First-principles data

Calculations on a sheet of calcium hydride iodide (CaHI) in P4/nmm (3-layer slab) with HSE06+D3 (remark: doubtful: the cell may not be fully relaxed) yield a theoretical energy band gap of 4.45 eV.
With HSE06 hybrid DFT, we obtain for an As1 Ga2 In3 Sb4(010) slab in Cm (thickness t = 4.4 Å) a theoretical energy band gap of 1.69 eV.
Calculations on Al8 Co3 Pt2 Rh1 in Cm with DFT-LDA yield a theoretical energy band gap of 0.00 eV.
Calculations on the (110) surface of GaGe2Sb in I-42d (6.3 Å film) with r²SCAN+SOC yield a theoretical energy band gap of 0.00 eV.
With HISS, we obtain for an At6 Cs2 Po1(111) slab in Fm-3m (thickness t = 20.7 Å) a theoretical energy band gap of 1.99 eV.
Calculations on Pd1 Pt5 S8 Te4 in P1 with HSE06+D3(BJ) yield a theoretical energy band gap of 0.33 eV.
With HSE06 hybrid DFT, we obtain for F5 K1 Mn1 Rb1 in Pmmm a theoretical energy band gap of 3.00 eV.
Calculations on the (100) surface of In5P2As3 in C2 (19.0 Å film) with HISS yield a theoretical energy band gap of 1.54 eV. As measured, In5P2As3 (alloy, F-43m) has a band gap of 0.79 eV (film, 77 K, photoluminescence).